DFT results

## TaNbSi$_{2}$ (R$\bar{3}$m)
DFT-PBEsol results
lattice constant a: 3.608 Å
lattice constant c: 17.65 Å
density: 8.260 g/cm³
mean distance to the nearest neighbour: 2.550 Å
shortest distance from Si to its first shell of neighbours: 2.549 Å
longest distance from Si to its first shell of neighbours: 2.552 Å

## CaMg2Bi2 (P-3m1), +0.5% biaxial strain in the (0001) plane
PBE+D3(BJ) results
hole mass (harmonic mean over directions): 0.103 m_e
energy relative to the unstrained cell: 0.403 meV/atom
mean in-plane stress, positive in tension: 0.428 GPa
experiment: unstrained CaMg2Bi2 (P-3m1): hole mass 0.46 m_e (single crystal, density-of-states mass from room-temperature Seebeck and Hall data)

## WC-type NbN (P-6m2), -1% uniaxial strain along [0001]
WC results
density of states within about 0.2 eV of the Fermi level: 0.126 states/eV per atom
energy relative to the unstrained cell: 2.538 meV/atom
uniaxial stress, positive in tension: -7.566 GPa

## purple plague (AuAl2) (Fm-3m), +1.5% uniaxial strain along [001]
PBEsol+SOC results
computed band gap: 0.00 eV
experiment: unstrained AuAl2 (Fm-3m): band gap 0 eV (a metal, no gap)

## MgBe2N2 (P-3m1)
WC results
hole mass (harmonic mean over directions): 0.806 m_e

## Al$_{3}$V$_{3}$As$_{8}$ (P$\bar{6}$)
DFT-PBEsol results
formation energy: 0.09 eV/atom

## cesium hexafluoroniobate (R$\bar{3}$), -1.5% [0001] uniaxial strain
MACE-MPA-0 (machine-learned potential) results
remark: doubtful
volume: 20.9 Å³/atom
experiment: unstrained CsNbF6 (R-3): volume 18.22 Å³/atom (diffraction)

## La2Pd3IrSn4 (P4mm)
PET-MAD-S 1.6 (machine-learned potential) results
remark: without LO-TO splitting
highest zone-center phonon frequency: 196 cm-1

## CaCuP (P63/mmc), -1.5% uniaxial strain along [0001]
DFT-PBEsol results
volume: 17.7 Å³/atom

## VHfTaS$_{6}$ (P3m1)
MACE-MPA-0 (machine-learned potential) results
remark: doubtful: it includes the strain energy of another functional's geometry
formation energy: -1.07 eV/atom

## Cs$_{2}$LiGaH$_{4}$F$_{2}$ (C2/m), +1% [001] uniaxial strain
PBE+D4 results
mean electron effective mass: 0.60 m_e

## Hf2GeSiO8 (Cmmm)
DFT-PBE results
computed band gap: 1.52 eV

## rhombohedral MnPbI4 (R-3m), (0001) biaxial strain, ε = +1%
PET-OMat-S+D3(BJ) (machine-learned potential) results
volume: 36.9 Å³/atom

## In$_{2}$GaAlO$_{6}$ (R3), at 6 GPa
DFT-PBEsol results
volume: 10.6 Å³/atom

## Zn$_{2}$STe (R3m)
DFT-PBE results
lattice constant a: 4.111 Å
lattice constant c: 20.15 Å
density: 4.905 g/cm³
mean distance to the nearest neighbour: 2.438 Å
shortest distance from Zn to its first shell of neighbours: 2.346 Å
longest distance from Zn to its first shell of neighbours: 2.658 Å

## 2H-tungsten diselenide
HSE06@PBE results
computed band gap: 1.26 eV
experiment: band gap 1.2 eV (2H)

## NaLiS$_{2}$ (P6$_{3}$/mmc), (0001) biaxial strain, ε$_{∥}$ = +2.25%, ε$_{⊥}$ = 0
DFT-PBE results
hole mass (harmonic mean over directions): 0.802 m_e
energy relative to the unstrained cell: 4.054 meV/atom
mean in-plane stress, positive in tension: 1.625 GPa

## Mg$_{4}$CdTe$_{5}$ (R3m)
PBE+D3(BJ) results
volume: 33.9 Å³/atom

## Ga4Te3S (P3m1), -2% biaxial strain in the (0001) plane
PBE+D3 results
energy relative to the unstrained cell: 6.583 meV/atom
mean in-plane stress, positive in tension: -1.840 GPa

## HgPbPt10Si2 (No. 47)
PET-OMat-S (machine-learned potential) results
formation energy: -0.34 eV/atom

## Zn$_{3}$SeTe$_{2}$ (P$\bar{3}$m1)
PET-OMat-S (machine-learned potential) results
volume: 22.6 Å³/atom

## Hg$_{3}$Zn$_{3}$OTe$_{5}$ (P3m1)
DFT-r2SCAN results
volume: 29.1 Å³/atom

## ScGa3Al2N6 (P3m1)
PET-OMat-S (machine-learned potential) results
volume: 11.8 Å³/atom

## Ga$_{2}$AlBAs$_{4}$ (Pm)
GFN1-xTB (tight binding) results
volume: 20.3 Å³/atom

## TaNbP$_{2}$ (Cm)
MACE-MPA-0 (machine-learned potential) results
formation energy: -0.93 eV/atom

## Nb$_{2}$S$_{5}$ (P2/m), at 7.5 GPa
DFT-PBE results
remark: doubtful: it includes the strain energy of another functional's geometry
enthalpy relative to the I4/mmm structure: -479.8 meV/atom

## HfTi$_{3}$N$_{4}$ (Pm$\bar{3}$m)
DFT-PBEsol results
bulk modulus: 293 GPa

## GeTa$_{3}$C$_{3}$Sn (R3m)
DFT-PBEsol results
computed band gap: 0.00 eV

## MgZnO2 (P4/mmm)
rigid-ion Morse (force field) results
energy relative to the C2/m order: 1.704 meV/atom

## Bi2AsSb3Se4Te5, sheet, +1.2% uniaxial strain along a shortest lattice vector
DFT (LDA) results
transverse strain in the plane: -0.304 %

## Ca2Mg4AsBi3 (P3m1)
DFT-r2SCAN results
formation energy: -0.79 eV/atom

## SnGeSe$_{4}$ (I$\bar{4}$)
RPBE results
remark: doubtful: it includes the strain energy of another functional's geometry
formation energy: -0.25 eV/atom